GGA-PBE predicts that BaPr2FeTe5 (space group I4/mcm) has a lattice parameter a of 8.789 Å and a c of 15.16 Å.
When unstrained CdCr2S4 (normal cubic spinel, Fd-3m) is measured, the ordered moment is 3 μB (single crystal, for Cr, 2 K, SQUID magnetometry). r²SCAN predicts that spinel cadmium chromium sulfide (+0.5% (001) biaxial strain) has a largest local magnetic moment (spin contribution) of 2.808 Bohr magnetons, a strain-induced change in total energy of 0.306 meV per atom and a mean in-plane stress σ_∥ (positive = tensile) of 0.501 GPa.
GGA-PBE gives HfTaC2 (space group R-3m) a ΔH_f of -0.85 eV per atom.
GFN1-xTB (tight binding) gives GaIn5N6 (space group P3m1) an average volume per atom of 16.6 Å³ per atom.